PET-OMat-S (machine-learned potential) predicts that a (010) slab of HfIrAl2 intermetallic [Cmcm, no. 63] (14.3-Å-thick slab) has a surface energy per unit area of 1.59 J/m2.
OFR2 predicts that a (100) slab of Y2InSn2 intermetallic [P4/mbm, no. 127] (15.4-Å-thick slab) (remark: doubtful) has a near-Fermi-level density of states (DOS, window half-width ≈ 0.2 eV) of 0.478 states/eV per atom.
PBEsol+D3(BJ) predicts that Vac_{In} (q = 0) (6-fold site) in Ba2In2O5 (barium indium oxide) [Pmm2, no. 25] (36-atom supercell) (remark: doubtful: the moment doesn't fit the electron count, so bands are partly filled on this k-mesh) has a cell spin magnetic moment of 2.556 μB and a highest spin moment of any atom of 0.446 μB.
r2SCAN predicts that a (11-20) slab of Au2GeSb [R-3m, no. 166] (7.9-Å-thick slab) has a calculated Eg of 0.00 eV.
PBEsol gives Li_{Al} in zinc-blende AlSb (1 in every 27 substituted) (remark: doubtful) an energy of substitution of 0.90 eV.
rMS-RPBEl predicts that a (010) slab of Fr2Na3Br5 (francium sodium bromide) [C2/m, no. 12] (9.3-Å-thick slab) has an E_vac − E_VBM of 5.85 eV.
r2SCAN gives a (100) slab of Cs2PdH4 (cesium palladium hydride) [P42/mnm, no. 136] (12.2-Å-thick slab) a surface energy per unit area of 0.18 J/m2.
r2SCAN predicts that Vac_{N} (q = 0) in Zr8N2O [C2/m, no. 12] (33-atom supercell) has a mean radial shift ⟨Δr⟩ of the defect's first neighbours (negative if inward) of 0.036 angstrom and a largest displacement of a host atom of 0.120 angstrom.
r2SCAN gives the (110) surface of Ta8Nb [I4/mmm] (20.9 Å film) a near-Fermi-level density of states (DOS, window half-width ≈ 0.2 eV) of 1.309 states/eV per atom.
MACE-MPA-0 (machine-learned potential) predicts that Cu2Ni3Ge2 (copper nickel germanide) [R-3m, no. 166] (remark: without LO-TO splitting) has an ω_max(Γ) of 274 cm-1.
HISS gives Mo substituting for Al in B20 PtAl [P213] (1 in 16) a near-Fermi-level density of states (DOS, window half-width ≈ 0.4 eV) of 0.149 states/eV per atom, a spin polarisation of the electronic states near the Fermi level of 33.55 % and a highest spin moment of any atom of 1.740 μB.
HSE06 predicts that Ba2LaRuO6 (barium lanthanum ruthenium oxide) [P-1, no. 2] (remark: not the ground state; doubtful: differences from other cells or methods may come from unequal k-meshes, smearings or other settings) has a highest spin moment of any atom of 1.885 μB. Measurements on it find an ordered moment of 1.96 μB (powder, for Ru, neutron diffraction).
LDA predicts that a (100) slab of Sc5Sb4Se [Immm, no. 71] (8.1-Å-thick slab) (remark: doubtful: it includes the strain energy of another functional's geometry) has a surface energy per unit area of 1.21 J/m2.
HSE06 gives an ultrathin sheet of InGaCl6 (indium gallium chloride) an in-plane ⟨Y2D⟩ of 24.31 N/m.
r2SCAN predicts that a (11-20) film of Mg2Pd3Sb (about 9 Å thick (on the ordered crystal's own axes), with Cd for the outermost Mg) has a near-Fermi-level density of states (DOS, window half-width ≈ 0.2 eV) of 0.348 states/eV per atom.
PBEsol predicts that Hf_{i} (q = 0) in Hf5Co2Au intermetallic [I4/mcm, no. 140] (32-atom supercell) has a near-Fermi-level density of states (DOS, window half-width ≈ 0.4 eV) of 0.922 states/eV per atom.
HSE06 gives AuSi7C8 [Cm, no. 8] (two widely spaced dopants) (remark: doubtful: it includes the strain energy of another functional's geometry) an energy change ΔE on forming the pair from isolated defects of -1.492 eV.
PBEsol+DMFT gives FeGe5N6O3 [P1, no. 1] (middle dopant pair) a maximum long-time d-shell magnetic moment in the paramagnetic phase of 4.397 μB and a max. instantaneous d moment of 4.453 μB.
r2SCAN gives Sr3RhIn3Sn2 intermetallic [P-62m, no. 189] a lattice parameter along the a axis of 7.777 angstrom, a c-axis length of 4.750 angstrom, a density of 6.324 g/cc, a mean nearest-neighbor separation of 3.040 angstrom and a smallest interatomic separation of 2.960 angstrom.
vdW-DF2 gives NbMoWSe6 [Cm] (remark: doubtful: it includes the strain energy of another functional's geometry) a formation energy of -0.45 eV/atom.
rMS-RPBEl gives Zr_{V} (q = 0) (next to 8 Si, 2 Ti and 2 V) in ZrTi3V2Si6 (zirconium titanium vanadium silicide) [Pm, no. 6] (24-atom supercell) a near-Fermi-level density of states (DOS, window half-width ≈ 0.4 eV) of 0.592 states/eV per atom.
r2SCAN+SOC predicts that S_{N} (site 3 of 3) in Nb2Mo3N5 (niobium molybdenum nitride) [P-6m2, no. 187] (1 in every 20 substituted) (remark: doubtful: it includes the strain energy of another functional's geometry) has an energy of substitution of 1.22 eV.
LDA predicts that Ru_{Ta} (q = 0) in Ta2CrRu intermetallic [Fm-3m, no. 225] (32-atom cell, μi = μi(pure element)) has an energy of formation of 1.69 eV.
PBEsol predicts that La3Co2Ge4 (lanthanum cobalt germanide) [C2/m, no. 12] has a formation energy of -0.72 eV/atom.
HSE06 predicts that a (100) slab of TiMo2Al2 intermetallic [P4/mbm, no. 127] (13.5-Å-thick slab) (remark: doubtful: it includes the strain energy of another functional's geometry) has a surface energy per unit area of 3.01 J/m2.
PET-MAD-S 1.6 (machine-learned potential) gives Hf2ZrTiN4 [R-3m] a VRH shear modulus G of 136.3 GPa, a Young's modulus (Voigt–Reuss–Hill average) of 339.7 GPa, a stiffness matrix element C11 of 391.2 GPa, a stiffness matrix element C12 of 115.9 GPa, a stiffness matrix element C13 of 159.0 GPa and a stiffness matrix element C33 of 358.9 GPa.
EAM (force field) gives the (110) surface of Ta8Mo [I4/mmm] (13.9 Å film) a surface energy per unit area of 2.03 J/m2.
PBEsol gives Mg substituting for Ag in AgGeTaO5 [C2/c] (1 in 4) an energy of substitution of -3.15 eV.
PBEsol gives a (001) film of Co2Ag2Cu (about 11 Å thick (on the ordered crystal's own axes), with Ni for the outermost Ag) an electron work function of 4.79 eV.
BEEF-vdW gives Te_{Se} (2-fold site) in a sheet of SnWS2Se2 (with 12.5% tellurium) (remark: doubtful) an electron work function of 5.94 eV.
HSE06 gives the (010) surface of HfIn2 [Cmmm] (6.7 Å film) (remark: doubtful: it includes the strain energy of another functional's geometry) a surface energy per unit area of 1.25 J/m2.
MS2 gives Si_{As} (site 3 of 4) in Hf2Zr2Ni3As8 (hafnium zirconium nickel arsenide) [P-4m2, no. 115] (with 12.5% silicon) a near-Fermi-level density of states (DOS, window half-width ≈ 0.4 eV) of 0.461 states/eV per atom.